Simulation summary

Compound & Space group & System & Theory & Remark & Result & experiment \\
\hline
GaAlN2 & Pmc21 & Hg substituting for Ga, 1 in 8 & PBE+D3(BJ) & doubtful: it includes the strain energy of another functional's geometry & substitution energy E$_{sub}$ 5.19 eV & - \\
KMnS$_2$ & #15 & (0 0 1)-oriented surface, 9.7 Å film & LDA & doubtful: it includes the strain energy of another functional's geometry & surface energy 0.81 J m⁻² & - \\
CsPbBr$_2$Cl & #123 & - & LDA & - & calculated E$_g$ 1.19 eV & CsPbBr2Cl (alloy, Pnma): band gap 2.59 eV \\
PbSnSTe & #160 & (11$\bar{2}$0)-oriented surface, 6.6 Å film & HSE06@PBE & - & CBM depth below vacuum 3.91 eV & - \\
Mg$_3$FeF$_8$ & #65 & V$_\text{F}^{0}$ (site 3 of 3), 24-atom cell & HSE06 & - & calculated HOMO-LUMO energy gap ΔE$_{HL}$ 1.661 eV; net μ$_{spin}$ per cell 7 Bohr magnetons; largest local magnetic moment (spin contribution) 3.745 Bohr magnetons & - \\
InAl$_2$N$_2$P & #156 & - & PET-MAD-S 1.6 (machine-learned potential) & - & ΔE$_f$ -0.59 eV per atom & - \\
Fe$_3$Co$_3$O$_8$ & #166 & Fe$_\text{Co}^{0}$ (6-fold site), 28-atom cell, from the pure elements & PBEsol & - & formation energy -0.20 eV & - \\
NiFe & - & (001)-oriented film, about 9 Å thick ({10-10} on the underlying hexagonal axes), with Cu for the outermost Fe & PBEsol & - & work function φ 4.98 eV & - \\
GeSi$_5$N$_8$ & #6 & S$_\text{N}$ (site 5 of 8), 1 in 16 & PBE & - & substitution energy E$_{sub}$ 4.37 eV & - \\
WMoS3Se & P3m1 & neutral Se vacancy, 24-atom cell, from the pure elements & r2SCAN+rVV10 & doubtful: it includes the strain energy of another functional's geometry & formation energy 2.62 eV & - \\
AuCuO4F2 & C2 & - & HSE06 & - & calculated E$_g$ 1.52 eV & - \\
ZnSnO$_3$ & #155 & Al$_\text{Zn}$, 1 in 8 & r2SCAN & - & cell parameter a 5.268 Å; length of lattice vector c 14.24 Å; average nearest-neighbor distance at the 6-coordinate dopant site 1.977 Å; relative change in volume per atom -0.211 % & - \\
MgZn2-type ScOs$_2$ & - & - & r2SCAN+SOC & - & electronic density of states near the Fermi level (within about 0.4 eV) 0.826 states/eV per atom & - \\
CoCuAl & #216 & (1 1 0)-oriented surface, 9.7 Å film & PBEsol & - & electronic density of states near the Fermi level (within about 0.2 eV) 0.816 states/eV per atom; spin polarization near E$_F$ -43.49 %; largest local magnetic moment (spin contribution) 0.946 Bohr magnetons & - \\
In$_5$P$_4$As & #44 & (1 0 0)-oriented surface, 4.2 Å film & MACE-MPA-0+D3(BJ) (machine-learned potential) & - & surface energy 0.66 J m⁻² & - \\
TlAlF4 & I4/mcm & neutral Al vacancy, 24-atom cell & LDA & doubtful & net μ$_{spin}$ per cell 0.010 Bohr magnetons; largest local magnetic moment (spin contribution) 0.001 Bohr magnetons & - \\
WRh$_3$ & #194 & (0001)-oriented surface, 10.8 Å film & LDA & - & electronic density of states near the Fermi level (within about 0.2 eV) 1.025 states/eV per atom & - \\
Zn3CdO4 & P-43m & - & PBEsol+D3(BJ) & doubtful: it includes the strain energy of another functional's geometry & ΔE$_{mix}$ vs. F$\bar{4}$3m ZnO and F$\bar{4}$3m CdO 18.91 meV atom⁻¹ & - \\
TiO$_2$ & #154 & (10$\bar{1}$1)-oriented surface, 3.9 Å film & HSE06 & - & calculated E$_g$ 4.27 eV & bulk TiO2 (phase not stated): band gap 3.1 eV (approximate) \\
CoSi$_2$ & #139 & Ge$_\text{Si}$, under +1% of biaxial strain in the (001) plane, 1 in 16 & MACE-MPA-0 (machine-learned potential) & - & substitution energy E$_{sub}$ 0.68 eV & - \\
β-MoSi$_2$ & #180 & - & r2SCAN & - & calculated direct gap E$_g$,dir 0.666 eV & - \\
MnFeTe$_2$ & #164 & (10$\bar{1}$0)-oriented surface, 3.6 Å film & SevenNet-l3i5 (machine-learned potential) & - & surface energy 0.42 J m⁻² & - \\
FeCu4Al5 & P4/mmm & Co substituting for Fe, 1 in 4 & PBEsol & - & cell parameter a 2.890 Å; length of lattice vector c 15.03 Å; average nearest-neighbor distance at the 8-coordinate dopant site 2.448 Å; relative change in volume per atom -0.047 % & - \\
Tl$_2$WCl$_6$ & #225 & (1 1 1)-oriented surface, 5.8 Å film & PET-OMAD-S (machine-learned potential) & - & surface energy 0.06 J m⁻² & - \\
SnGeSb4Te8 & P-1 & - & PBEsol & - & cell parameter a 4.297 Å; unit-cell parameter b 7.424 Å; length of lattice vector c 13.23 Å & - \\
Nb$_2$CN & #166 & (10$\bar{1}$0)-oriented surface, 4.5 Å film & PBEsol & - & avg. NN distance r$_{NN}$ 2.023 Å; slab thickness between the outermost nuclei 3.539 Å; min. internuclear distance 1.969 Å & - \\
InAlN$_2$ & #156 & (11$\bar{2}$0)-oriented surface, 9.9 Å film & PBE+rVV10L & doubtful: it includes the strain energy of another functional's geometry & surface energy 1.51 J m⁻² & - \\
SiGe & #160 & V$_\text{Ge}^{0}$ (site 1 of 4), 32-atom cell, Ge-rich & MS2 & doubtful: it includes the strain energy of another functional's geometry & formation energy 3.84 eV & - \\
TiMoC$_2$ & #166 & (11$\bar{2}$0)-oriented surface, 7.6 Å film & PBEsol & - & surface energy 3.34 J m⁻² & - \\
AgHgLi6 & P4/mmm & - & PBE+D3 & - & electronic density of states near the Fermi level (within about 0.4 eV) 0.416 states/eV per atom & - \\
V$_2$WTi & #225 & - & PBEsol & - & electronic density of states near the Fermi level (within about 0.2 eV) 1.679 states/eV per atom; average v$_F$ 3.776 10⁵ m/s & - \\
t-HfO$_2$ & - & (1 0 0)-oriented surface, 9.0 Å film & SevenNet-0 (machine-learned potential) & - & surface energy 1.36 J m⁻² & - \\